Relaxed structures from a DFT study of H on S's site in PbS (Fm-3m)

They can include metastable forms and reference structures, such as a clean host or a free molecule. Learned potentials proposed many of the starting structures, and made any amorphous part.

A periodic cell (HPb27S26, charge +1), relaxed in r2SCAN+rVV10 with forces of up to 0.11 eV/Å left:
54
Lattice="8.9129 0 -8.9129 0 8.9129 -8.9129 8.9129 8.9129 0" pbc="T T T"
Pb 14.879 14.864 -17.78
S 8.854 8.896 -14.911
S 14.779 14.861 -14.866
Pb 8.911 5.952 -14.833
Pb 6 8.896 -14.816
Pb 14.737 11.891 -14.721
H 12.537 11.865 -14.2
S 11.868 8.918 -11.962
S 8.897 11.884 -11.964
Pb 12.025 11.893 -12.011
S 11.872 14.861 -11.961
S 8.895 5.941 -11.939
S 5.92 8.927 -11.905
Pb 8.956 8.929 -11.859
S 14.857 11.889 -11.883
Pb 8.963 14.866 -11.864
Pb 6.003 6.001 -11.824
Pb 11.927 5.988 -11.817
Pb 3.012 8.897 -11.824
Pb 6.014 11.897 -11.811
S 8.825 2.97 -8.997
S 11.826 5.955 -8.967
S 2.914 8.896 -8.966
S 8.856 8.911 -8.966
S 8.856 14.851 -8.966
Pb 5.947 2.985 -8.897
S 5.885 5.943 -8.927
Pb 2.993 5.954 -8.917
Pb 8.929 5.961 -8.902
Pb 0.013 8.918 -8.907
Pb 5.966 8.931 -8.874
Pb 11.901 8.929 -8.912
S 14.797 8.913 -8.925
S 5.859 11.886 -8.929
Pb 8.916 11.893 -8.914
S 11.806 11.882 -8.824
Pb 2.954 3.007 -5.961
S 6.104 2.978 -5.967
S 2.911 6.046 -5.999
S 8.856 5.955 -6.001
S 11.821 8.827 -6.001
S 5.865 8.917 -5.957
S 8.998 11.881 -6.018
Pb 8.877 2.986 -5.94
Pb 6.008 5.99 -5.902
Pb 11.914 6.035 -5.912
Pb 3.003 8.855 -5.913
Pb 8.916 8.928 -5.926
Pb 0.022 2.984 -2.969
S 5.919 5.933 -2.991
S 8.898 8.914 -3.03
Pb 6.005 8.884 -2.911
S 2.945 2.978 -2.807
Pb 2.977 2.984 -0.039

A periodic cell (HPb27S26, charge +1), relaxed in r2SCAN+rVV10 with forces of up to 0.12 eV/Å left:
54
Lattice="8.9129 0 -8.9129 0 8.9129 -8.9129 8.9129 8.9129 0" pbc="T T T"
Pb 8.909 5.971 -14.866
S 8.899 8.894 -14.892
S 14.819 14.828 -14.867
Pb 14.868 17.785 -14.857
Pb 11.877 14.792 -14.79
H 11.715 12.32 -14.209
S 11.873 8.911 -11.969
S 8.934 11.907 -11.965
Pb 11.867 11.976 -12
S 11.873 14.859 -11.964
Pb 8.9 2.976 -11.877
Pb 5.981 5.975 -11.87
S 8.909 5.957 -11.929
Pb 11.895 5.981 -11.854
Pb 2.977 8.911 -11.872
S 5.929 8.933 -11.908
Pb 8.925 8.924 -11.893
S 14.863 11.906 -11.924
Pb 5.961 11.89 -11.847
S 8.853 2.979 -8.96
S 2.938 8.884 -8.973
Pb 8.896 11.886 -8.958
Pb 14.857 11.886 -8.964
S 8.881 14.857 -8.952
S 5.892 5.94 -8.929
S 11.848 5.938 -8.945
Pb 2.973 5.964 -8.905
Pb 8.911 5.953 -8.923
Pb 14.859 5.957 -8.907
Pb 5.948 8.908 -8.924
S 8.885 8.922 -8.948
Pb 11.88 8.901 -8.916
S 14.821 8.922 -8.94
S 5.906 11.89 -8.934
S 11.82 11.879 -8.755
S 5.996 2.951 -5.968
S 8.924 5.913 -5.976
S 2.958 6.168 -6.012
Pb 2.986 8.885 -5.973
S 5.934 8.889 -5.964
Pb 8.922 8.884 -5.952
S 11.868 8.948 -5.997
Pb 11.956 11.78 -5.998
S 8.811 11.859 -6.001
Pb 8.862 2.986 -5.949
Pb 5.969 5.976 -5.944
Pb 6.03 11.88 -5.943
S 5.931 5.948 -2.994
Pb 5.95 8.926 -2.976
S 8.9 8.921 -3.007
Pb 8.888 5.986 -2.949
S 2.971 2.956 -2.763
Pb 2.971 2.961 -0.05
Pb 8.906 8.914 -0.019

A periodic cell (HPb64S63, charge +1), relaxed in r2SCAN+rVV10:
128
Lattice="-11.8838 0 11.8838 0 11.8838 11.8838 -11.8838 11.8838 0" pbc="T T T"
S -2.808 2.968 2.94
Pb -0.076 2.969 2.943
S -6.002 5.938 2.947
S -8.943 9.026 2.943
S -11.94 11.872 2.94
Pb -8.924 11.817 2.963
S -5.983 2.968 5.904
Pb -2.97 2.968 5.939
S -8.94 5.938 5.885
Pb -5.961 5.936 5.926
S -2.996 5.938 5.911
Pb -0.026 5.933 5.915
S -11.911 8.911 5.908
Pb -8.938 8.908 5.932
S -5.973 8.908 5.914
Pb -2.99 8.907 5.924
S -14.88 11.882 5.911
Pb -11.911 11.887 5.914
S -8.93 11.888 5.879
Pb -5.952 11.853 5.935
S -11.918 14.852 5.879
Pb -5.947 2.968 8.916
S -11.917 5.941 8.881
S -5.976 5.938 8.891
Pb -2.996 5.942 8.89
Pb -8.943 5.963 8.901
S -14.886 8.91 8.885
Pb -11.921 8.913 8.885
S -8.943 8.911 8.887
Pb -5.963 8.907 8.897
S -3.002 8.91 8.885
Pb -0.038 8.907 8.885
S -17.86 11.882 8.891
Pb -14.88 11.878 8.89
S -11.914 11.884 8.881
Pb -8.942 11.891 8.89
S -5.979 11.883 8.891
Pb -2.998 11.876 8.889
S -14.882 14.852 8.889
Pb -11.905 14.852 8.876
S -8.938 14.853 8.915
Pb -5.975 14.852 8.917
S -11.914 17.82 8.881
Pb -8.942 17.813 8.889
S -8.947 2.968 9.078
S -11.947 2.968 11.824
Pb -8.943 2.969 11.812
Pb -11.922 5.946 11.849
S -8.947 5.948 11.831
Pb -14.886 8.913 11.849
Pb -8.947 8.911 11.833
Pb -3.002 8.908 11.849
S -20.831 11.872 11.831
S -8.948 11.885 11.849
Pb -0.037 11.875 11.849
S -11.935 14.852 11.836
Pb -8.948 14.852 11.81
S -8.949 17.819 11.849
S -14.89 5.941 11.854
Pb -5.972 5.933 11.86
S -17.863 8.911 11.86
S -11.92 8.91 11.851
S -5.979 8.909 11.86
Pb -17.856 11.887 11.859
S -14.89 11.884 11.857
Pb -11.92 11.883 11.851
Pb -5.971 11.876 11.86
S -3.006 11.879 11.854
S -17.892 14.852 11.853
Pb -14.894 14.852 11.865
S -5.996 14.852 11.855
S -14.89 17.82 11.857
Pb -11.92 17.822 11.851
Pb -5.972 17.828 11.859
S -11.92 20.794 11.851
S -11.94 5.949 14.824
Pb -14.87 5.963 14.828
Pb -8.926 6.007 14.845
S -8.944 8.793 14.827
Pb -17.839 8.909 14.833
S -14.884 8.91 14.827
Pb -11.937 8.912 14.824
Pb -5.954 8.91 14.833
S -17.893 11.889 14.841
Pb -14.88 11.891 14.829
S -11.923 11.885 14.822
Pb -8.937 11.889 14.833
S -6.002 11.884 14.831
Pb -2.985 11.857 14.828
S -14.855 14.852 14.833
Pb -11.96 14.852 14.823
Pb -5.981 14.852 14.843
S -17.893 17.817 14.841
Pb -14.882 17.813 14.829
S -11.922 17.819 14.822
Pb -8.938 17.817 14.833
S -14.884 20.793 14.827
Pb -11.937 20.793 14.824
Pb -17.962 14.849 14.923
S -8.861 14.852 14.91
H -20.211 14.836 15.443
Pb -20.731 14.849 17.692
S -11.911 8.909 17.792
Pb -8.938 8.91 17.816
S -14.88 11.883 17.792
Pb -11.911 11.876 17.799
S -8.94 11.883 17.769
Pb -5.961 11.883 17.81
S -17.866 14.852 17.789
Pb -14.854 14.851 17.796
S -11.916 14.852 17.775
Pb -8.927 14.852 17.79
S -20.814 17.816 17.762
Pb -17.837 17.85 17.817
S -14.88 17.821 17.792
Pb -11.911 17.828 17.799
S -17.857 20.796 17.798
Pb -14.874 20.796 17.808
S -11.917 11.879 20.765
Pb -8.942 11.857 20.785
S -14.883 14.852 20.772
Pb -11.939 14.852 20.776
S -17.863 17.821 20.775
Pb -14.882 17.828 20.773
S -20.827 20.794 20.771
Pb -17.847 20.796 20.781
Pb -14.879 14.853 23.716
Pb -20.83 20.794 23.718

A periodic cell (HPb64S63, charge +1), relaxed in r2SCAN+rVV10:
128
Lattice="-11.8838 0 11.8838 0 11.8838 11.8838 -11.8838 11.8838 0" pbc="T T T"
S -2.876 2.971 2.965
Pb -0.054 2.986 2.984
S -5.955 5.923 2.972
S -8.92 9.08 2.964
Pb -8.92 11.834 2.969
S -11.899 11.871 2.967
Pb -8.911 2.979 5.941
S -5.95 2.973 5.917
Pb -11.89 5.949 5.945
S -8.92 5.935 5.92
S -2.979 5.94 5.934
Pb -5.948 5.953 5.95
Pb -14.859 8.918 5.942
S -11.888 8.917 5.931
S -5.951 8.916 5.934
Pb -2.981 8.92 5.943
S -14.86 11.888 5.932
Pb -11.889 11.88 5.937
S -8.92 11.889 5.898
Pb -5.949 11.885 5.942
S -11.878 14.865 5.906
Pb -0.031 5.96 5.952
Pb -8.919 8.934 5.965
Pb -14.864 14.855 5.955
S -11.896 5.941 8.913
S -5.955 5.941 8.915
Pb -2.984 5.949 8.916
Pb -8.923 5.97 8.932
S -14.866 8.91 8.904
Pb -11.897 8.916 8.909
S -8.925 8.917 8.915
Pb -5.951 8.916 8.911
S -2.984 8.912 8.904
Pb -0.017 8.914 8.909
S -17.837 11.884 8.909
Pb -14.862 11.874 8.907
S -11.893 11.887 8.904
Pb -8.924 11.898 8.907
S -5.958 11.887 8.909
Pb -2.985 11.876 8.908
Pb -17.813 14.854 8.927
S -14.869 14.853 8.911
Pb -11.883 14.855 8.918
Pb -5.968 14.854 8.916
S -11.894 17.822 8.91
Pb -8.924 17.816 8.934
S -8.93 14.858 8.983
S -8.933 2.968 9.124
S -20.809 11.864 11.848
S -11.906 2.972 11.866
Pb -8.924 2.968 11.855
S -14.867 5.937 11.881
Pb -11.893 5.943 11.877
S -8.927 5.922 11.867
Pb -5.956 5.944 11.882
S -17.838 8.908 11.879
Pb -14.863 8.91 11.866
S -11.894 8.911 11.878
Pb -8.925 8.902 11.879
S -5.956 8.912 11.881
Pb -2.984 8.911 11.867
Pb -17.83 11.874 11.873
S -14.867 11.882 11.877
Pb -11.892 11.88 11.874
S -8.924 11.873 11.863
Pb -5.955 11.88 11.878
S -2.983 11.883 11.877
Pb -0.016 11.878 11.873
Pb -8.92 14.847 11.851
S -17.832 14.854 11.866
Pb -14.862 14.853 11.859
S -11.897 14.853 11.884
S -5.962 14.852 11.89
S -14.871 17.822 11.881
Pb -11.9 17.827 11.879
S -8.926 17.818 11.875
Pb -5.948 17.825 11.88
S -11.897 20.794 11.876
Pb -14.866 5.957 14.85
Pb -17.805 8.921 14.85
S -14.862 8.912 14.846
Pb -11.889 8.911 14.846
Pb -14.856 11.861 14.85
S -11.885 11.886 14.847
Pb -8.917 11.853 14.85
S -14.866 20.797 14.846
Pb -11.92 20.808 14.845
Pb -14.863 23.75 14.849
S -11.889 5.919 14.862
S -8.923 8.881 14.858
Pb -5.953 8.906 14.851
S -17.826 11.87 14.854
S -5.955 11.887 14.85
Pb -17.768 14.861 14.869
S -14.985 14.852 14.854
Pb -11.88 14.856 14.858
Pb -5.948 14.853 14.856
Pb -20.816 17.754 14.926
S -17.836 17.802 14.865
Pb -14.86 17.845 14.851
S -11.885 17.808 14.852
Pb -8.918 17.813 14.863
S -8.927 14.901 14.96
H -20.887 15.347 15.505
Pb -20.823 14.93 17.692
S -11.887 8.916 17.814
Pb -8.919 8.933 17.823
S -14.864 11.888 17.816
Pb -11.897 11.886 17.824
S -8.919 11.887 17.799
S -17.836 14.866 17.796
Pb -14.859 14.854 17.845
S -11.877 14.857 17.805
S -20.806 17.815 17.801
Pb -17.81 17.837 17.836
S -14.864 17.823 17.819
S -17.835 20.8 17.817
Pb -17.824 23.764 17.825
S -11.897 11.884 20.791
S -14.875 14.853 20.796
Pb -11.923 14.854 20.808
S -17.841 17.821 20.798
Pb -14.866 17.83 20.799
S -20.809 20.795 20.793
Pb -17.831 20.796 20.794
Pb -20.808 23.741 20.803
Pb -14.866 14.852 23.748
Pb -20.809 20.802 23.731

A periodic cell (HPb27S26, charge +1), relaxed in HSE06 with forces of up to 0.12 eV/Å left:
54
Lattice="8.9129 0 -8.9129 0 8.9129 -8.9129 8.9129 8.9129 0" pbc="T T T"
Pb 8.928 8.917 -17.812
Pb 14.898 14.862 -17.786
S 8.85 8.886 -14.912
S 14.758 14.863 -14.866
Pb 8.921 5.955 -14.833
Pb 6.02 8.903 -14.824
Pb 14.765 11.896 -14.705
H 12.559 11.886 -14.18
S 11.868 8.918 -11.983
S 8.879 11.884 -11.972
Pb 12.039 11.896 -11.976
S 11.87 14.863 -11.98
Pb 8.943 2.986 -11.861
S 8.889 5.946 -11.949
S 5.906 8.925 -11.918
S 14.837 11.886 -11.902
Pb 6.012 6.012 -11.816
Pb 11.921 5.982 -11.805
Pb 3.007 8.902 -11.807
Pb 8.953 8.935 -11.848
Pb 6.022 11.899 -11.81
Pb 8.956 14.861 -11.844
S 8.82 2.968 -9.003
S 11.825 5.963 -8.972
S 2.912 8.884 -8.974
S 8.854 8.907 -8.971
S 8.854 14.856 -8.971
Pb 5.967 2.985 -8.885
S 5.875 5.947 -8.935
Pb 2.996 5.953 -8.905
Pb 8.928 5.963 -8.9
Pb 5.982 8.934 -8.876
Pb 11.909 8.931 -8.899
S 14.787 8.907 -8.936
S 5.853 11.885 -8.945
Pb 8.928 11.898 -8.901
S 11.802 11.88 -8.793
S 6.128 2.977 -5.983
S 2.898 6.046 -6.012
S 8.852 5.961 -5.998
S 11.81 8.82 -6.012
S 5.841 8.917 -5.955
S 9.032 11.88 -6.021
Pb 11.833 11.917 -6.001
Pb 8.845 2.984 -5.93
Pb 6.022 5.98 -5.91
Pb 11.921 6.07 -5.905
Pb 3.005 8.808 -5.908
Pb 8.927 8.929 -5.921
S 5.905 5.934 -3.006
S 8.889 8.907 -3.036
Pb 6.012 8.872 -2.902
S 2.928 2.977 -2.786
Pb 2.987 2.985 -0.067

A periodic cell (HPb27S26, net moment 1 μB), relaxed in HSE06:
54
Lattice="8.9129 0 -8.9129 0 8.9129 -8.9129 8.9129 8.9129 0" pbc="T T T"
Pb 14.889 14.859 -17.778
S 8.84 8.9 -14.918
S 14.786 14.866 -14.871
Pb 8.93 5.957 -14.824
Pb 6.006 8.888 -14.82
Pb 11.929 14.93 -14.813
Pb 14.763 11.905 -14.689
H 12.572 12.017 -14.163
S 11.875 8.933 -11.981
S 8.902 11.893 -11.961
Pb 12.056 11.904 -11.985
S 11.868 14.864 -11.952
Pb 8.944 2.984 -11.851
S 8.889 5.949 -11.937
S 5.918 8.929 -11.907
Pb 8.963 8.924 -11.851
S 14.872 11.878 -11.87
Pb 8.964 14.859 -11.852
Pb 6.018 6.005 -11.811
Pb 11.936 5.976 -11.821
Pb 3.01 8.888 -11.82
Pb 6.014 11.898 -11.816
S 8.826 2.967 -8.997
S 11.828 5.957 -8.972
S 2.909 8.898 -8.987
S 8.857 8.921 -8.969
S 8.86 14.845 -8.966
Pb 5.979 2.984 -8.886
S 5.888 5.95 -8.937
Pb 3.005 5.958 -8.895
Pb 8.938 5.959 -8.891
Pb 0.014 8.9 -8.902
Pb 5.977 8.924 -8.866
Pb 11.91 8.888 -8.893
S 14.787 8.928 -8.932
S 5.864 11.893 -8.925
Pb 8.916 11.896 -8.912
S 11.799 11.89 -8.777
S 6.143 2.986 -5.975
S 2.899 6.031 -6.011
S 8.854 5.957 -5.998
S 11.799 8.791 -6.024
S 5.843 8.933 -5.95
S 9.052 11.891 -6.024
Pb 11.848 11.871 -5.981
Pb 8.865 2.971 -5.934
Pb 6.005 5.976 -5.893
Pb 2.989 8.786 -5.924
Pb 8.931 8.889 -5.919
S 5.921 5.937 -2.992
S 8.894 8.928 -3.039
Pb 6.002 8.871 -2.915
S 2.938 2.986 -2.77
Pb 2.984 2.971 -0.051

A periodic cell (HPb27S26, charge +1), relaxed in DD-RSH-CAM:
54
Lattice="8.9129 0 -8.9129 0 8.9129 -8.9129 8.9129 8.9129 0" pbc="T T T"
Pb 8.929 8.921 -17.813
Pb 14.884 14.861 -17.784
S 8.858 8.891 -14.911
S 14.768 14.858 -14.867
Pb 8.923 5.961 -14.836
Pb 6.008 8.899 -14.82
Pb 14.757 11.895 -14.701
H 12.544 11.878 -14.194
S 11.87 8.923 -11.974
S 8.899 11.884 -11.971
Pb 12.042 11.896 -11.989
S 11.87 14.858 -11.97
Pb 8.937 2.985 -11.865
S 8.891 5.946 -11.947
S 5.914 8.925 -11.909
Pb 8.956 8.933 -11.859
S 14.852 11.886 -11.888
Pb 8.958 14.861 -11.858
Pb 6.004 5.998 -11.826
Pb 11.924 5.984 -11.813
Pb 3.008 8.9 -11.819
Pb 6.017 11.9 -11.812
S 8.821 2.968 -9.002
S 11.826 5.958 -8.963
S 2.913 8.891 -8.966
S 8.855 8.91 -8.97
S 8.854 14.854 -8.971
Pb 5.965 2.986 -8.893
S 5.877 5.947 -8.934
Pb 2.992 5.963 -8.903
Pb 8.931 5.958 -8.898
Pb 5.97 8.933 -8.873
Pb 11.902 8.919 -8.898
S 14.79 8.908 -8.935
S 5.853 11.884 -8.925
Pb 8.916 11.897 -8.912
S 11.8 11.88 -8.794
S 6.111 2.977 -5.984
S 2.899 6.039 -6.011
S 8.861 5.958 -5.997
S 11.811 8.828 -6.012
S 5.85 8.923 -5.955
S 9.03 11.88 -6.024
Pb 11.858 11.919 -5.972
Pb 8.853 2.984 -5.94
Pb 6.013 5.984 -5.906
Pb 11.919 6.063 -5.907
Pb 3.003 8.823 -5.911
Pb 8.928 8.919 -5.926
S 5.914 5.937 -2.997
S 8.889 8.908 -3.033
Pb 6.004 8.885 -2.913
S 2.929 2.977 -2.802
Pb 2.977 2.985 -0.061

A periodic cell (HPb27S26, net moment 1 μB), relaxed in DD-RSH-CAM:
54
Lattice="8.9129 0 -8.9129 0 8.9129 -8.9129 8.9129 8.9129 0" pbc="T T T"
Pb 14.884 14.859 -17.774
S 8.848 8.9 -14.914
S 14.783 14.865 -14.86
Pb 8.926 5.945 -14.831
Pb 6.002 8.888 -14.818
Pb 11.923 14.915 -14.817
Pb 14.765 11.905 -14.714
H 12.57 11.987 -14.172
S 11.884 8.933 -11.984
S 8.916 11.891 -11.968
Pb 12.029 11.903 -11.973
S 11.878 14.863 -11.957
S 8.896 5.952 -11.936
S 5.924 8.929 -11.901
Pb 8.964 8.927 -11.859
S 14.858 11.877 -11.883
Pb 8.969 14.856 -11.858
Pb 6.017 6 -11.811
Pb 11.935 5.977 -11.823
Pb 3.011 8.887 -11.825
Pb 6.023 11.899 -11.81
S 8.824 2.968 -8.999
S 11.83 5.956 -8.962
S 2.911 8.898 -8.977
S 8.854 8.916 -8.972
S 8.856 14.851 -8.97
Pb 5.959 2.985 -8.889
Pb 2.997 5.943 -8.902
S 5.889 5.952 -8.931
Pb 8.932 5.955 -8.895
Pb 0.011 8.907 -8.904
Pb 5.969 8.925 -8.865
Pb 11.902 8.911 -8.902
S 14.791 8.923 -8.928
S 5.858 11.892 -8.91
Pb 8.929 11.895 -8.905
S 11.809 11.89 -8.792
S 6.134 2.982 -5.957
S 2.911 6.043 -6.001
S 8.862 5.957 -5.996
S 11.811 8.787 -6.013
S 9.028 11.89 -6.017
Pb 11.863 11.88 -5.972
Pb 8.871 2.973 -5.943
Pb 6.004 5.975 -5.894
Pb 2.983 8.812 -5.928
S 5.841 8.932 -5.941
Pb 8.926 8.908 -5.926
Pb 0.029 2.985 -2.957
S 5.929 5.939 -2.983
S 8.898 8.922 -3.034
Pb 6.008 8.872 -2.908
S 2.96 2.983 -2.781
Pb 2.974 2.973 -0.041
